DFT results

trigonal InRaO6I [P312] by r2SCAN+D4 -> static dielectric constant 9
orthorhombic CuNiRuTa [Pmmm], -2.4% biaxial strain in the (001) plane, other dimensions held by r²SCAN -> density of states within about 0.2 eV of the Fermi level 0.174 states/eV per atom, mean Fermi velocity 4.385 10⁵ m/s, energy relative to the unstrained cell 29.77 meV/atom, mean in-plane stress, positive in tension -16.06 GPa
TiIr [Pmma] by r²SCAN -> lowest optical phonon at the zone centre (negative if imaginary) 70.56 cm⁻¹
rhombohedral CdCN2 [R-3m], +1.5% uniaxial strain along [1-100] by PBEsol -> volume 13 Å³ per atom; vs experiment: unstrained CdCN2 (R-3m): volume = 13.10 Å³/atom (diffraction)
trigonal ZrTiSSe3 [P3m1] by BEEF-vdW -> density of states within about 0.2 eV of the Fermi level 0.159 states/eV per atom
Zn2SnSiAs3P [P1] by HISS+SOC -> computed smallest direct gap 2.037 eV
rhombohedral Zn5CdMgO7 [R3m] by LDA -> volume 12 Å³ per atom
monoclinic PbK2SSe [P2_1/m] by r²SCAN -> electron effective mass 0.48 electron masses
hexagonal V2NP [P6_3/mmc] by HSE06 -> density of states within about 0.2 eV of the Fermi level 0.513 states/eV per atom, shear modulus (Hill average) 102.5 GPa, Young's modulus (Hill average) 269.2 GPa, elastic constant C11 314.6 GPa, elastic constant C12 146.4 GPa, elastic constant C13 235.5 GPa
tetragonal Ga4NPAs2 [P-42m] by LDA -> volume 18 Å³ per atom
zinc-blende BeS [F-43m], +2% biaxial strain in the (110) plane, other dimensions held by r2SCAN+D3(BJ)-ATM -> computed band gap 3.5 eV; vs experiment: unstrained BeS (F-43m): band gap = 5.5 eV
rhombohedral ordered SnS1.75Te0.25 [R3m] by r²SCAN -> hole mass (harmonic mean over directions) 0.860 m_e
monoclinic Ga2Cu2TeS3 [C2] by HSE12s -> computed band gap 2.1 eV
monoclinic ordered Pd5Zn0.5Cd0.5 [C2/m] by PBEsol -> bulk modulus 186 GPa
monoclinic ZnCd3Mg2O6 [C2] by HSE06 -> highest zone-centre vibration of the computed cell 636.5 cm⁻¹, energy of mixing from Mg5ZnO6 and Cd5ZnO6 in the P-4m2 structure 5.047 meV/atom
tetragonal Sb2O2Se [I4/mmm] by optB88-vdW (remark: without LO-TO splitting) -> highest zone-center phonon 411 cm⁻¹
CuSbSe [Pmn21] by r²SCAN -> electron-phonon coupling constant λ 0.692, electrons' mean free path at 300 K 5.055 nm
rhombohedral NiBaF6 [R-3m] by r²SCAN -> formation energy -2.8 eV per atom
monoclinic Nb2InAlO8 [Cm] by LDA -> formation energy -2.9 eV per atom
orthorhombic Ag5Cr [Cmmm] by r²SCAN -> lowest optical phonon at the zone centre (negative if imaginary) 93.36 cm⁻¹
tetragonal ZrHf2SiO8 [I-4] by HSE06 -> computed band gap 5.9 eV
trigonal SnTiZrS6 [P3m1], +1% uniaxial strain along [11-20] by mTASK (remark: doubtful: the differences between the cells may be largely numerical noise or rounding) -> computed smallest direct gap 1.293 eV
WMo2Se2Te4 [P3m1] by HISS -> computed smallest direct gap 0.843 eV
trigonal PdV2SrO8 [P-3] by HSE06 -> computed smallest direct gap 3.578 eV